Calculated properties

## GaAlSSe2 (Cc, no. 9)
HSE12s+SOC results
calculated band-gap energy: 3.27 eV

## (1 0 1) ordered Ta0.2Nb0.8Mn surface (P4/mmm, no. 123), film 8.9 angstroms in thickness
HSE results
calculated band-gap energy: 0.00 eV

## Sb6Se4Te5 (C2/m, no. 12), two-dimensional crystal, number of layers: 2
HSE06+D3(BJ) results
calculated band-gap energy: 0.44 eV

## (1 1 0) intermetallic Ti3Mo2Pt surface (P4/mmm, no. 123), film 6.7 angstroms in thickness
HSE results
calculated band-gap energy: 0.00 eV

## titanium trisulphide (Cmcm, no. 63), two-dimensional crystal, number of layers: 2
revTPSS results
calculated band-gap energy: 0.21 eV
expt.: TiS3 (P21/m): optical gap = 1.07 eV (at an unstated temperature, from the photocurrent's spectrum, on interconnected ribbons)

## Na2TiNi2S4 (sodium titanium nickel sulfide) (C2/m, no. 12), (0 1 0) facet, film 7.0 angstroms in thickness
r²SCAN results
calculated band-gap energy: 0.00 eV

## hexagonal FeGe (P6/mmm), (10-11) surface, 10.6 Å film
HSE12s results
calculated band-gap energy: 0.00 eV
expt.: bulk FeGe (hexagonal kagome (CoSn type), P6/mmm): band gap = 0 eV (metallic, no gap)

## (0 1 0) YTaN2O surface (Pmc21, no. 26), film 12.2 angstroms in thickness
r²SCAN results
calculated band-gap energy: 2.49 eV
expt.: bulk YTaN2O (alloy, Pnma): band gap = 2.1 eV (diffuse reflectance)